Calculated properties

Within DFT (r2SCAN), Zn$_4$MnS$_5$ (010) [Cm] (outermost layer Zn$_4$MnS$_5$, subsurface Zn$_4$MnS$_5$) is found to have an azimuthally averaged tensile surface stress of 0.2 N/m. A potassium-on-scandium antisite defect (K$_{Sc}$) in KScO$_2$ [R-3m] was studied in r2SCAN with HSE06 band edges (remark: further charges may be stable), where its full width at half maximum of the emission band at 300 K for electron capture at charge -1 equals 0.64 eV. Within hybrid DFT (HSE06), V$_2$SiO$_4$ (110) [Pnma] (outermost layer 2 O, subsurface SiO, O, V and 2 V, from the bulk band edges) is found to have an E$_{vac}$ − E$_{VBM}$ of 5.18 eV. Within DFT (r2SCAN), a neutral vacant chromium site (Va$_{Cr}$) in A15 Cr$_3$Ge (Cr-rich) is found to have an unrelaxed E$_{form}$ of 0.88 eV and a ΔM$_{tot}$ of 2.3 μ_B. Within r2SCAN with HSE06 band edges, ullmannite-type IrSbSe is found to have a p-type Fermi-level pinning energy relative to the valence band maximum of -0.14 eV and a depth of the n-type pinning level below E$_C$ of -0.27 eV. Within hybrid DFT (HSE06), DyBi$_2$O$_4$Br (001) [P4/mmm] (outermost layer a half layer of Br, subsurface Bi, from the bulk band edges) (remark: 4f levels left out) is found to have an electron affinity χ of 5.08 eV. Within DFT (r2SCAN), L21 Co$_2$TaAl (100) (outermost layer 2 Co, subsurface TaAl and, on the other side, outermost layer TaAl, subsurface 2 Co) is found to have an average surface energy of 3.23 J m⁻² and a mean tensile surface stress τ (in-plane average) of 3.6 N/m. orthorhombic molybdenum nickel boride (001) (outermost layer a half layer of Mo, subsurface Mo and, on the other side, outermost layer a half layer of Mo, subsurface NiB$_2$) was studied in DFT (r2SCAN), where its average surface energy equals 3.83 J m⁻² and its mean tensile surface stress τ (in-plane average) equals 2.4 N/m. As measured, FeSi2 (Cmce) has a work function of 4.7 eV (film, ultraviolet photoelectron spectroscopy). β-iron disilicide (001) (outermost layer Fe, subsurface 2 Si) was studied in DFT (r2SCAN), where its electron work function equals 4.93 eV. Within r2SCAN with HSE06 band edges, strontium substituting for indium (Sr$_{In}$) in bixbyite indium sesquioxide [Ia-3] (site 8a at 0 0 0) is found to have a full width at half maximum of the emission band at 300 K for electron capture at charge 0 of 0.56 eV. The germanium-lanthanum pair (Ge$_{Zr}$–La$_{Zr}$) in monoclinic zirconium oxide was studied in hybrid DFT (HSE06), where its total magnetic moment in charge state +2 equals 3 μ_B, its total magnetic moment in charge state 0 equals 1 μ_B, its total magnetic moment in charge state -1 equals 0 μ_B and its total magnetic moment in charge state -3 equals 0 μ_B. Within r2SCAN+rVV10 with HSE06 band edges, chlorine substituting for oxygen (Cl$_{O}$) in prilocaine (C$_{13}$H$_{20}$N$_2$O) [P-1] is found to have a ZPL (h⁺ capture at q = -1) of 3.28 eV, a lattice relaxation energy for hole capture by the -1 charge state of 1.24 eV, an avg. phonon energy (h⁺ capture at q = -1) of 71 meV, a classical barrier for nonradiative hole capture in charge state -1 of 0.85 eV, a PL band maximum ħω_max for radiative capture of a VBM hole in charge state -1 of 2.05 eV and a FWHM at 300 K of the luminescence from hole capture by a centre of charge -1 of 0.74 eV. Oxygen substituting for sulfur (O$_{S}$) in 4H-tin(IV) sulfide (site 2b at 1/3 2/3 0.38, in the growth that favours it most) was studied in r2SCAN+rVV10 with HSE06 band edges, where its formation energy at the VBM for charge state +2 equals 0.60 eV, its formation energy at the VBM for charge state +1 equals 0.59 eV and its formation energy at the VBM for charge state 0 equals 0.71 eV. Within DFT (r2SCAN), Nb$_2$Rh$_2$GaSb (001) [I-42d] (outermost layer a half layer of Rh, subsurface Nb$_2$GaSb) is found to have an azimuthally averaged tensile surface stress of 2.6 N/m. Within DFT (r2SCAN), K2NiF4-type Ba$_2$RuO$_4$ (110) [I4/mmm] (outermost layer a half layer of O, subsurface Ba$_2$RuO$_2$) is found to have a surface energy σ of 0.85 J m⁻². Within DFT (r2SCAN), Yb$_8$Si$_{11}$ (011) [Imm2] (outermost layer Si, subsurface YbSi and, on the other side, outermost layer Si, subsurface Yb) is found to have an average surface energy of 1.12 J m⁻² and a mean tensile surface stress τ (in-plane average) of 1.2 N/m. La$_3$NiAlS$_7$ (10-10) [P6$_3$] (outermost layer a half layer of Ni, subsurface S, from the bulk band edges) was studied in hybrid DFT (HSE06), where its E$_{vac}$ − E$_{VBM}$ equals 6.07 eV. The fluorine-zirconium pair (F$_{O}$–Zr$_{Y}$) in cubic yttrium(III) oxide [Ia-3] was studied in hybrid DFT (HSE06) (remark: another spin is within 0.1 eV), where its total magnetic moment in charge state -2 equals 0 μ_B. Interstitial Be in CdBe2Se3 [Fdd2] (in the growth that favours it most) was studied in r2SCAN with HSE06 band edges, where its defect formation energy at mid-gap equals 2.74 eV. Within r2SCAN+rVV10, MgCdGe$_2$As$_4$ (110) [I-4] (outermost layer As, subsurface CdGe, from the bulk band edges) is found to have an E$_{vac}$ − E$_{VBM}$ of 5.25 eV. The (110) surface of Fe3Pt [Fm-3m] (ending in Fe3Pt over Fe3Pt) was studied in DFT (r2SCAN), where its electron work function equals 4.88 eV. Within r2SCAN with HSE06 band edges, interstitial Au in beta-Ga2O3 [C2/m] (in the growth that favours it most) (remark: further charges may be stable) is found to have a formation energy at the VBM for charge state +3 of -0.02 eV and a formation energy at the VBM for charge state +1 of 2.19 eV. Within hybrid DFT (HSE06), Ag$_2$ReBr$_6$ [R-3] is found to have a computed monolayer band gap of 2.32 eV. Within hybrid DFT (HSE06), Al on Sn's site next to a vacancy of O in rutile SnO2 [P42/mnm] is found to have a binding energy of the complex (positive = bound) for p-type limit, E$_F$ = E$_v$ of 0.51 eV, a binding energy of the complex (positive = bound) for E$_F$ = E$_v$ + E$_g$/2 of 1.46 eV, a binding energy of the complex (positive = bound) for n-type limit, E$_F$ = E$_c$ of 0.66 eV and a binding energy of the complex (positive = bound) for neutral pair from neutral constituents of 2.75 eV. Y on Sr's site in alpha-Sr3(PO4)2 [R-3m] (site 3a at 0 0 0, in the growth that favours it most) was studied in r2SCAN with HSE06 band edges, where its formation energy at the VBM for charge state +1 equals -3.41 eV, its formation energy at the VBM for charge state 0 equals 3.06 eV, its formation energy at the VBM for charge state -1 equals 8.86 eV, its formation energy at the VBM for charge state -2 equals 15.63 eV and its formation energy at the VBM for charge state -3 equals 21.96 eV. CsOH·2H$_2$O (100) [Pca2$_1$] (outermost layer OH, subsurface H and OH, from the bulk band edges) was studied in DFT (r2SCAN), where its electron affinity χ equals 1.31 eV. A neutral vacant tellurium site (Va$_{Te}$) in Cu$_2$HfTe$_3$ [C2/m] (site 4i at 0.42 0 0.64, Te-rich) was studied in DFT (r2SCAN) (remark: ends as Cu on Te's site beside a vacancy of Cu), where its formation energy equals 2.85 eV. The (100) surface of Ca3PI3 [I4132] (ending in Ca over CaPI3, from the bulk band edges) was studied in r2SCAN+rVV10, where its electron affinity χ equals 2.68 eV. Within hybrid DFT (HSE06), Sn migration by the interstitial mechanism in Ge [Fd-3m] (diamond-cubic, charge +2) is found to have an E$_m$ (3D) of 1.35 eV. Electron self-trapping in ZrCuSiAs-type LaZnAsO was studied in DFT (r2SCAN) (remark: no self-trapped carrier was found), where its polaron stabilization energy equals 0.00 eV. TiIrPtAl (101) [I-4m2] (outermost layer a half layer of Pt, subsurface Ti) was studied in DFT (r2SCAN), where its electron work function equals 4.18 eV. A randomly mixed alloy of MgTe$_{0.979}$O$_{0.021}$ [P6$_3$mc] was studied in r2SCAN+rVV10, where its formation energy from the elements equals -1.05 eV atom⁻¹.